First-principles data

Formula	Symmetry	System	experiment	Functional	Remark	Result
B4CdSi	Pmmm	-	-	PET-MAD-S 1.6 (machine-learned potential)	-	mean atomic volume 10.2 Å³ per atom
CdMgO10Zn8	P3m1	-	-	PBEsol	-	mean atomic volume 12.2 Å³ per atom
N6TiW5	P-31m	-	-	PET-OMat-S (machine-learned potential)	-	elastic stiffness constant C44 289.4 GPa
Al2TaTi	Pmmm	3 GPa	-	SevenNet-0 (machine-learned potential)	without LO-TO splitting	ω_max(Γ) 311 cm-1
AsGaInN	Pm	-	-	MACE-MPA-0 (machine-learned potential)	without LO-TO splitting	ω_max(Γ) 511 cm-1
Ti2N2O	Cmc21	+1.5% biaxial strain in the (010) plane	-	AM05	-	CBM effective mass 0.98 m0
tetragonal SrSnO3	I4/mcm	+3% biaxial strain in the (100) plane, other dimensions held	-	r2SCAN	-	energy difference ΔE with respect to the unstrained lattice 25.97 meV/atom; direction-averaged in-plane stress σip (positive for tension) 10.01 GPa
Cs3Bi	Fm-3m	-	-	WC	-	calculated Eg (direct) 0.626 eV
nevskite (bismuth monoselenide)	-	(0001) in-plane biaxial strain of -0.8%	-	PBE+D3(BJ)	-	energy difference ΔE with respect to the unstrained lattice 0.921 meV/atom; direction-averaged in-plane stress σip (positive for tension) -0.610 GPa
C15 Fe2Zr	Fd-3m	-	ordered moment 2.11 μB (for Fe, leaving out a diffuse negative magnetisation, at 4.2 K, by polarised neutron diffraction, on a single crystal)	PBEsol	-	density of states N(E) averaged over approximately EF ± 0.2 eV 0.769 states/eV per atom; degree of spin polarisation around EF -12.59 %; max. atomic spin moment ms 1.842 Bohr magnetons
WSiC2	P3m1	+1.5% shear strain between [11-20] and [1-100]	-	rVV10	-	density of states N(E) averaged over approximately EF ± 0.2 eV 0.395 states/eV per atom
ordered Sn0.5Si0.5C	P-4m2	-	-	PBE	-	wavenumber of the lowest-lying optical phonon at the Brillouin zone centre (negative if imaginary) 237.2 cm-1
AlGa4InN6	R3	-	-	r2SCAN+D4	-	direction-averaged hole mass mh (harmonic mean) 0.485 m0
BaBiLi	P-62m	under uniaxial strain of -1% in the [0001] direction	-	PBE	-	wavenumber of the lowest-lying optical phonon at the Brillouin zone centre (negative if imaginary) 44.47 cm-1
ordered Hf0.5Zr0.5Nb2	F-43m	keeping the HfZrW4 lattice	-	r2SCAN	-	calculated band-gap energy 0.00 eV
Ca2O6RuV	P21/c	-	-	r2SCAN	-	max. atomic spin moment ms 1.290 Bohr magnetons
CuCd2ZnO4	P3m1	-	-	MACE-MPA-0 (machine-learned potential)	without LO-TO splitting	ω_max(Γ) 494 cm-1
β′-NbRu	-	-	-	r2SCAN	-	elastic stiffness constant C13 200.9 GPa; elastic stiffness constant C33 347.4 GPa; elastic stiffness constant C44 51.45 GPa; Hill-averaged Poisson ratio 0.389; speed of sound (longitudinal, polycrystalline) 5.695 km s⁻¹; polycrystalline transverse sound velocity 2.431 km s⁻¹
S3Se3Sn2Ti	Cm	-	-	optB88-vdW	-	mean atomic volume 24.5 Å³ per atom
AuPdTi2	Pmm2	-	-	EAM (force field)	-	mean atomic volume 17.3 Å³ per atom
ordered Hg0.5Zn0.5Se	P3m1	under uniaxial strain of +2.4% in the [1-100] direction	-	optB88-vdW	-	energy difference ΔE with respect to the unstrained lattice 1.873 meV/atom; σ_uniaxial (tensile > 0) 1.002 GPa
AgO2Sb	C2/m	-	-	HSE06@PBE	-	calculated band-gap energy 2.70 eV
Li4MoO4	I4/m	-	-	MACE-MPA-0 (machine-learned potential)	-	wavenumber of the lowest-lying optical phonon at the Brillouin zone centre (negative if imaginary) 154.5 cm-1
Hf3O12Sr4Zr	Pmmm	2 GPa	-	PBE	-	CBM effective mass 0.49 m0
AlBNSb	P-6m2	-	-	LDA	-	mean atomic volume 19.3 Å³ per atom
β-lead(II) fluoride	-	-	volume 17.46 Å³/atom (diffraction)	PBEsol	doubtful	mean atomic volume 17.0 Å³ per atom
Be5Sc	P6/mmm	(0001) in-plane biaxial strain of -0.5%	unstrained Be5Sc (CaCu5 type, P6/mmm): a = 4.55, c = 3.5 Å; unstrained Be5Sc (P6/mmm): density 2.381 g/cm³ (X-ray density)	r2SCAN	-	a-axis lattice constant 4.514 Å; cell length c 3.519 Å; volumetric mass density 2.407 g/cm3; average nearest-neighbor distance 2.259 Å; shortest Be–neighbor distance in the first coordination shell 2.189 Å; distance from Be to its farthest first-shell neighbor 2.257 Å
Ge2O6Ti	C222	keeping the TiSi2O6 lattice	-	SevenNet-0 (machine-learned potential)	without LO-TO splitting	ω_max(Γ) 1069 cm-1
MnP-type PdSn	-	(010) in-plane biaxial strain of +0.5%	-	LAK	-	density of states N(E) averaged over approximately EF ± 0.2 eV 0.219 states/eV per atom
Ga3P2As	Imm2	-	-	GFN1-xTB (tight binding)	-	mean atomic volume 22.9 Å³ per atom
Mg4SeTe3	Pm	-	-	LDA	doubtful: it includes the strain energy of another functional's geometry	E_form -0.92 eV atom⁻¹
S4SnZr	P-3m1	-	-	PBE+D3(BJ)	-	calculated band-gap energy 0.76 eV